With DFT-PBEsol, we obtain for Al7As3P4 [R3m, rhombohedral] a m_e* of 0.32 m₀.
Calculations on C6H4BCl3N2Se [C2/m, monoclinic] (at p = 4.5 GPa) with PET-OMAD-S+D3(BJ) (machine-learned potential) (remark: without LO-TO splitting) yield a highest phonon wavenumber at q = 0 (without LO–TO splitting) of 3202 cm-1.
Calculations on C2H7N3O2 [P-1] (-2.4% biaxial strain in the (010) plane) with HSE06+D3 yield an a of 4.162 angstrom, a b lattice parameter of 6.380 angstrom, a lattice parameter c of 8.285 angstrom, a crystal density of 1.649 g/cm3, a mean distance to the closest neighbouring atom of 1.125 angstrom and a smallest first-neighbour distance of carbon of 1.088 angstrom. Measurements on C2H7N3O2 (P-1) find a = 4.345, b = 6.295, c = 8.543 Å (single crystal, 293 K, single-crystal X-ray diffraction, on the paper's own axes).
Calculations on BaBiLi [P63/mmc, hexagonal] (strained +5.4% in shear between [0001] and [1-100]) with DFT (LDA) yield a m_h* (harmonic average over directions) of 0.125 m₀.
Calculations on Al5As4InP2 [P3m1, trigonal] ([1-100] axis strained by +2%, remaining dimensions unchanged) with DFT-r2SCAN yield a m_e* of 0.34 m₀.
With PET-OMAD-S+D3(BJ) (machine-learned potential), we obtain for Mg3S2Se [Cm, monoclinic] a formation energy per atom of -1.38 eV per atom.
Calculations on MgO10P2V2 [C2/m, monoclinic] with HSE12s yield a highest spin magnetic moment among all atomic sites of 1.070 μ_B.
Calculations on GaIr2Zn [Fm-3m, cubic] with RPA@r2SCAN (remark: doubtful: it includes the strain energy of another functional's geometry) yield a formation energy per atom of -0.40 eV per atom.
With DFT-HSE06, we obtain for CoRuSc4 [I422, tetragonal] (at p = 4 GPa) a volume of 18.5 Å^3/atom.
With rSCAN, we obtain for Bi2Mg4P2Pb [P4/mmm, tetragonal] (remark: doubtful: the average over energy may be far from the value at the Fermi level itself, and can even change the other way) a DOS within ~0.2 eV of E_F of 0.582 states/eV per atom.
With DFT-HSE06, we obtain for CrRaS2 [P4/nmm, tetragonal] (+3% isotropic strain within the (001) plane) (remark: doubtful) a calculated band gap E_g of 0.81 eV.
Calculations on AgFPbTe [P4/nmm, tetragonal] with DFT-r2SCAN yield an elastic constant C33 of 66.32 GPa, an elastic constant C44 of 20.43 GPa, a ν_VRH of 0.343, a v_L (polycrystal) of 3.126 km/s, a polycrystalline transverse sound velocity of 1.528 km/s and a Debye temperature from elastic constants of 180.7 K.
With PET-OMat-S (machine-learned potential), we obtain for CsCl-type RuSi [Pm-3m, cubic] a formation energy per atom of -0.62 eV per atom. As measured, RuSi (phase not stated) has a formation enthalpy of -84.5 kJ/mol (298 K).
With SCAN+rVV10, we obtain for Cu4Hf2STe5 [Cm, monoclinic] a calculated band gap E_g of 0.33 eV.
With PET-OMat-S (machine-learned potential), we obtain for Cu2In2Te3S [C2] (+2.4% uniaxial strain along [001], other dimensions held) an energy relative to the unstrained structure of 3.141 meV per atom and a σ (uniaxial, tension positive) of 1.465 GPa.
With rev-vdW-DF2, we obtain for HfVSn2S8 [P3m1] (+0.5% biaxial strain in the (0001) plane) a lattice strain Δd/d_0 of the (0001) planes of -0.413 %.
Calculations on Cl6Cs2KRh [Fm-3m, cubic] (lattice parameters set to Cs2AgRhCl6 values) with DFT-r2SCAN yield a photon energy at which the absorption coefficient reaches 10 μm⁻¹ of 3.828 eV, a reflectance R at λ = 589 nm of 11.13 %, an index of refraction at 589 nm of 2.002, an extinction coefficient κ (λ = 589 nm) of 0.000, an index of refraction at 193 nm of 1.253 and an extinction coefficient κ (λ = 193 nm) of 0.098.
Calculations on MgMn2Ti [P4/mmm, tetragonal] with MACE-MPA-0 (machine-learned potential) yield a volume of 15.0 Å^3/atom.
Calculations on Au2Ge [Fm-3m] (on the lattice of Au2Si) with DFT-r2SCAN yield a DOS within ~0.2 eV of E_F of 0.346 states/eV per atom, an avg. Fermi velocity v_F of 11.86 10⁵ m/s, a Voigt–Reuss–Hill shear modulus of 19.65 GPa, a modulus of elasticity (Hill average) of 56.69 GPa, an elastic constant C11 of 187.5 GPa and an elastic constant C12 of 152.6 GPa.
Calculations on Nb2PtS6 [C2/m, monoclinic] (-2.4% isotropic strain within the (001) plane) with rev-vdW-DF2 yield a volume of 18.4 Å^3/atom.
Calculations on Mn3PO7 [R3m] with PBEsol+DMFT yield a largest screened d-shell local moment in the paramagnetic phase of 3.848 μ_B and a largest unscreened (instantaneous) d-shell local moment of 3.927 μ_B.
With DFT (LDA), we obtain for CNiO5 [P1, triclinic] (90° spiral magnetic order) a net magnetic moment μ of 0.00 μ_B/atom.
With vdW-DF-C09, we obtain for Ti4Al2Sn5Ge [Cm] (remark: doubtful: it includes the strain energy of another functional's geometry) a formation energy per atom of -0.31 eV per atom.
With r2SCAN+rVV10, we obtain for Ba2SnI6 [R-3m] a crystal density of 4.468 g/cm3, a mean distance to the closest neighbouring atom of 3.366 angstrom, an a of 4.892 angstrom, a lattice parameter c of 62.11 angstrom and an average Ba-site bond length (6 nearest neighbors) of 3.419 angstrom.
Calculations on BaF6Te [C2/m, monoclinic] with DFT-HSE06 yield a calculated lowest direct bandgap of 5.643 eV.
Calculations on CrNiSb2 [P63/mmc, hexagonal] with MACE-MPA-0 (machine-learned potential) (remark: not the ground state) yield a bulk modulus B of 59 GPa.
With HSE06+D3(BJ), we obtain for C34H28N4 [C2/m, monoclinic] (at p = 3 GPa) (remark: without LO-TO splitting) a highest phonon wavenumber at q = 0 (without LO–TO splitting) of 3292 cm-1.
With DFT-r2SCAN, we obtain for orthorhombic LaLuO3 (-3.6% isotropic strain within the (100) plane) a m_e* of 2.08 m₀.
With PET-MAD-S 1.6 (machine-learned potential), we obtain for In4Al2Sb3As3 [P3m1] an elastic constant C44 of 21.38 GPa, a ν_VRH of 0.292, a H_V (empirical estimate) of 3.800 GPa, a v_L (polycrystal) of 4.077 km/s, a polycrystalline transverse sound velocity of 2.211 km/s and a Debye temperature from elastic constants of 237.3 K.
With MACE-MPA-0 (machine-learned potential), we obtain for Ge3SiV6Zr2 [C2, monoclinic] a volume of 15.5 Å^3/atom.
With DFT-HSE06, we obtain for B2LuO6Sc [R-3, rhombohedral] a calculated lowest direct bandgap of 6.589 eV and a m_h* (harmonic average over directions) of 1.502 m₀.
Calculations on Al2Ni3Rh3 [Pmmm, orthorhombic] with MACE-MPA-0 (machine-learned potential) yield a volume of 12.7 Å^3/atom.